LuAu2In (Fm-3m): theory against experiment

Bulk modulus: lab: 112.5 GPa (powder) | calculated: r²SCAN 109 GPa
Lattice constant a: lab: 6.822 Å | calculated: r²SCAN 6.869 Å; GGA-PBEsol 6.798 Å; GGA-PBE 6.934 Å
Volume: lab: 19.84 Å³/atom (diffraction) | calculated: vdW-DF-C09 19.88 Å³/atom; PET-OMat-S (machine-learned potential) 20.52 Å³/atom; r2SCAN+SOC 20.05 Å³/atom; CHGNet 0.3.0 (machine-learned potential) 20.72 Å³/atom; SevenNet-l3i5 (machine-learned potential) 20.77 Å³/atom; MACE-MPA-0 (machine-learned potential) 20.68 Å³/atom; PET-OMAD-S (machine-learned potential) 19.82 Å³/atom; TM 19.75 Å³/atom; GGA-PBE 20.82 Å³/atom; r²SCAN 20.2 Å³/atom; RPBE 21.36 Å³/atom; HSE 20.42 Å³/atom; DFT-LDA 19.15 Å³/atom; GGA-PBEsol 19.73 Å³/atom